Calculated properties

At the DFT (LDA) level, C3H5AuClN (P21/m) (remark: doubtful: it includes the strain energy of another functional's geometry) shows an E_f of -0.10 eV/atom.
At the DFT-PBEsol level, ScTaFeGe₂ (No. 12) shows an E_f of -0.52 eV/atom.
At the DFT-PBEsol level, Mo₂WCo₅Ni₄ (No. 25) shows an E_f of -0.03 eV/atom.
According to PET-OMat-S (machine-learned potential), CuAgHgSiSe₂Te₂ (No. 5) has an E_f of -0.18 eV/atom.
According to LAK, HgPb₃S₃Se (No. 160) (remark: doubtful: it includes the strain energy of another functional's geometry) has an E_f of -0.48 eV/atom.
At the r2SCAN+D3(BJ) level, YHI2 (P63/mmc) shows an E_f of -1.61 eV/atom.
At the OFR2 level, MnFeSi₂ (No. 225) shows an E_f of -0.37 eV/atom.
At the DFT-r2SCAN level, Pt₄In₃Tl (No. 69) shows an E_f of -0.31 eV/atom.
According to DFT-r2SCAN, PtSnSe₃ (No. 12) (remark: doubtful: it includes the strain energy of another functional's geometry) has an E_f of -0.39 eV/atom.
At the DFT-PBEsol level, Sr₈TiRuO₁₂ (No. 148) shows an E_f of -2.72 eV/atom.
According to DFT-r2SCAN, C₁₂H₈Br₂CuN₄ (No. 2) (remark: doubtful: it includes the strain energy of another functional's geometry) has an E_f of -0.03 eV/atom.
At the r2SCAN+rVV10 level, PICl₆ (No. 113) (remark: doubtful: it includes the strain energy of another functional's geometry) shows an E_f of -0.75 eV/atom.
According to DFT (LDA), Ca₅PdAg₄ (No. 123) has an E_f of -0.41 eV/atom.
According to OFR2, Ga₃Al₄N₃As₄ (No. 44) (remark: doubtful: it includes the strain energy of another functional's geometry) has an E_f of -0.43 eV/atom.
According to RPA@r2SCAN, BiTe (No. 225) has an E_f of -0.01 eV/atom. As measured, BiTe (P-3m1) has a formation enthalpy of -34 kJ/mol, or -0.1762 eV/atom (298 K, EMF of concentration cells).
According to DFT-PBEsol, HfAl₃C₂N₂ (No. 12) has an E_f of -0.45 eV/atom.
At the DFT-r2SCAN level, CaPtSb₂ (No. 129) shows an E_f of -0.74 eV/atom.
At the MACE-MPA-0 (machine-learned potential) level, Mn₂Fe₂Pd₃ (No. 44) shows an E_f of 0.02 eV/atom.
According to MACE-MPA-0 (machine-learned potential), Ca₂CdPt₄Ge₃ (No. 115) has an E_f of -0.73 eV/atom.
According to DFT-PBEsol, BiVH6 (R-3) has an E_f of 0.45 eV/atom.
According to vdW-DF-C09, LaAsS (No. 62) (remark: doubtful: it includes the strain energy of another functional's geometry) has an E_f of -1.88 eV/atom.
At the r2SCAN+rVV10 level, GeBi₂Sb₂S₇ (No. 164) shows an E_f of -0.37 eV/atom.
At the DFT (LDA) level, Sc5MnPd4 (P4/mmm) (spins ferromagnetic) shows an E_f of -0.74 eV/atom.
At the WC level, Zr₂AuGa₃ (No. 166) (remark: doubtful: it includes the strain energy of another functional's geometry) shows an E_f of -0.57 eV/atom.
According to optPBE-vdW, TaMn₂P₂ (No. 139) has an E_f of -0.40 eV/atom.
At the DFT-PBEsol level, LuCoAl₂ (No. 63) shows an E_f of -0.55 eV/atom.
According to DFT-PBEsol, Zn₃N₂ (No. 164) has an E_f of 0.19 eV/atom. Measurements on Zn3N2 (cubic, Ia-3) find a formation enthalpy of -23 kJ/mol.
According to r2SCAN+SOC, ScAuSe₂ (No. 166) (remark: doubtful: it includes the strain energy of another functional's geometry) has an E_f of -0.95 eV/atom.
At the DFT-r2SCAN level, Ta₆WMo₅ (No. 71) shows an E_f of -0.18 eV/atom.
According to LAK, Al₃BN₂P₂ (No. 156) has an E_f of -0.76 eV/atom.
According to DFT (LDA), SnPt₂MoSe₈ (No. 10) (remark: doubtful: it includes the strain energy of another functional's geometry) has an E_f of -0.31 eV/atom.
According to SevenNet-l3i5 (machine-learned potential), AuAg4 (Immm) has an E_f of -0.02 eV/atom.